{"formula": "ordered LaAs0.5Sb0.5", "sg": "No. 166", "case": "substitutional P impurity at the Sb site, 1 of 7 replaced", "xc": "OFR2", "remark": "doubtful: it includes the strain energy of another functional's geometry", "substitution energy E_sub [eV]": -0.44}
{"formula": "Au1 Pd5 Sr8", "sg": "No. 82", "case": "substitutional Ca impurity at the Sr site (next to 1 Au and 2 Pd), 1 of 16 replaced", "xc": "PBEsol", "D(E) averaged from about 0.4 eV below to about 0.4 eV above EF [states/eV per atom]": 0.467}
{"formula": "Ti2MnPt2CuAl2", "sg": "P-4m2", "case": "Si substituting for Al, 1 in 8", "xc": "r²SCAN", "D(E) averaged from about 0.4 eV below to about 0.4 eV above EF [states/eV per atom]": 0.436}
{"formula": "M-YTaO4", "sg": "No. 15", "xc": "PET-OMat-S (machine-learned potential)", "V/N [Å³/atom]": 12.6, "measured": "YTaO4 (P2/c): volume = 12.25 Å³/atom (diffraction)"}
{"formula": "S3 Sb1 Sc4", "sg": "No. 194", "case": "substitutional As impurity at the Sb site, 1 of 6 replaced", "xc": "r²SCAN", "substitution energy E_sub [eV]": -0.93}
{"formula": "Sc5Sb4S", "sg": "Immm", "xc": "rMS-RPBEl", "remark": "doubtful: it includes the strain energy of another functional's geometry", "ΔEf [eV/atom]": -1.11}
{"formula": "Ag2 In2 S5 Zn1(0 1 0)", "sg": "No. 8", "case": "slab thickness = 4.0 Å", "xc": "HSE06", "calculated band gap [eV]": 2.43}
{"formula": "Bi1 La1 Y1(1 0 0)", "sg": "No. 139", "case": "slab thickness = 8.9 Å", "xc": "HSE06", "calculated band gap [eV]": 0.00}
{"formula": "As5 Ga6 Sb1", "sg": "No. 25", "case": "substitutional Sn impurity at the As site (site 2 of 3), 1 of 20 replaced", "xc": "HSE06", "calculated largest Eg near the Fermi energy [eV]": 0.758, "calculated energy separation between the highest filled and lowest empty states [eV]": 0.000}
{"formula": "Ge2 Pb1 Sr2", "sg": "No. 65", "xc": "HSE06", "D(E) averaged from about 0.2 eV below to about 0.2 eV above EF [states/eV per atom]": 0.318}
{"formula": "VW2MoSi8", "sg": "P4/mmm", "case": "Sb substituting for Si (next to 5 Si, 4 V and 1 W), 1 in 32", "xc": "PBEsol", "substitution energy E_sub [eV]": 1.78}
{"formula": "Mg5 O6 Zn1", "sg": "No. 155", "case": "substitutional H impurity at the O site (site 1 of 3), 1 of 24 replaced", "xc": "PBEsol", "substitution energy E_sub [eV]": 6.19}
{"formula": "xifengite (Fe5Si3)", "case": "substitutional Rh impurity at the Si site, x_Rh = 16.7%", "xc": "HSE06", "D(E) averaged from about 0.4 eV below to about 0.4 eV above EF [states/eV per atom]": 0.291, "spin polarization near the Fermi level [%]": -31.51, "total magnetization of the cell [μ_B]": 27.88, "maximum site-projected spin moment [μ_B]": 3.249}
{"formula": "Br6 Cs2 U1(1 1 1)", "sg": "No. 225", "case": "slab thickness = 12.7 Å", "xc": "HISS", "CBM depth below vacuum [eV]": 2.88}
{"formula": "Mn1 Ni5(1 0 0)", "sg": "No. 65", "case": "slab thickness = 5.2 Å", "xc": "MACE-MPA-0 (machine-learned potential)", "surface energy σ [J/m^2]": 2.48}
{"formula": "ScTiIr", "sg": "P-62m", "xc": "PBEsol+DMFT", "maximum dynamically screened moment of a d shell in the paramagnetic state [μ_B]": 0.198, "maximum short-time (τ = 0) d-shell moment [μ_B]": 1.622, "quasiparticle mass renormalization": 1.103}
{"formula": "Pd2SeS3", "sg": "P21", "case": "(100) surface, 5.8 Å film", "xc": "HSE06", "calculated minimum vertical band gap [eV]": 1.951}
{"formula": "Ge1 Se1 Te1", "sg": "No. 25", "case": "two-dimensional structure, 2-layer-thick film", "xc": "r2SCAN+D3(BJ)", "calculated band gap [eV]": 0.00}
{"formula": "Au5 Pd6 Zn1", "sg": "No. 71", "xc": "PET-OMAD-S (machine-learned potential)", "bulk elastic modulus [GPa]": 174}
{"formula": "Br6 Mg2 Ni1", "sg": "No. 12", "xc": "r2SCAN+rVV10", "maximum site-projected spin moment [μ_B]": 1.552}
{"formula": "Be1 Ge1 Hg1 Se4", "sg": "No. 82", "case": "neutral Hg-site vacancy, supercell size: 35 atoms", "xc": "r²SCAN", "mean outward NN displacement Δr around the defect [Å]": -0.229, "largest displacement of a host atom [Å]": 0.252}
{"formula": "Pd4 Sc1 Sn2 Y1", "sg": "No. 166", "case": "substitutional In impurity at the Sn site, 1 of 8 replaced", "xc": "r²SCAN", "cell parameter a [Å]": 4.658, "length of lattice vector c [Å]": 23.59, "average bond length at the dopant site (14 nearest neighbors) [Å]": 3.066, "relative change in volume per atom [%]": -0.113}
{"formula": "C4 Hf8 N3", "sg": "No. 12", "case": "substitutional Nb impurity at the Hf site (next to 4 C and 1 N), 1 of 16 replaced", "xc": "r2SCAN+SOC", "D(E) averaged from about 0.4 eV below to about 0.4 eV above EF [states/eV per atom]": 0.225}
{"formula": "Y2SiSe", "sg": "R-3m", "case": "(11-20) surface, 6.1 Å film", "xc": "mBEEF", "D(E) averaged from about 0.2 eV below to about 0.2 eV above EF [states/eV per atom]": 0.724}
{"formula": "Co1 Cr1 O4(1 1 0)", "sg": "No. 63", "case": "slab thickness = 8.9 Å", "xc": "r²SCAN", "maximum site-projected spin moment [μ_B]": 2.650}
{"formula": "Al1 Cu2 Ir1 Sc4", "sg": "No. 166", "case": "substitutional Pd impurity at the Cu site, 1 of 8 replaced", "xc": "r2SCAN+SOC", "D(E) averaged from about 0.4 eV below to about 0.4 eV above EF [states/eV per atom]": 0.560}
{"formula": "H1 Ta1 Te2", "sg": "No. 160", "case": "substitutional Br impurity at the Te site (site 2 of 2), 1 of 32 replaced", "xc": "r2SCAN+D3(BJ)-ATM", "calculated largest Eg near the Fermi energy [eV]": 1.450, "calculated energy separation between the highest filled and lowest empty states [eV]": 0.000}
{"formula": "Cu2NiAsS4", "sg": "I-42m", "case": "Cd substituting for Ni, 1 in 4", "xc": "PBEsol", "substitution energy E_sub [eV]": -0.17}
{"formula": "Bi2 Sc6 Zn1(10-10)", "sg": "No. 189", "case": "slab thickness = 20.2 Å", "xc": "PBEsol", "D(E) averaged from about 0.2 eV below to about 0.2 eV above EF [states/eV per atom]": 1.617}
{"formula": "Mg2C", "sg": "Fm-3m", "case": "Se substituting for C, 1 in 16", "xc": "PET-OMat-S (machine-learned potential)", "substitution energy E_sub [eV]": -0.96}
{"formula": "Al5 As1 P1 Sb3(11-20)", "sg": "No. 160", "case": "slab thickness = 6.3 Å", "xc": "r²SCAN", "CBM depth below vacuum [eV]": 4.90}
{"formula": "S1 V1", "sg": "No. 187", "case": "neutral vanadium-site vacancy, supercell size: 36 atoms", "xc": "HSE06", "D(E) averaged from about 0.4 eV below to about 0.4 eV above EF [states/eV per atom]": 0.500}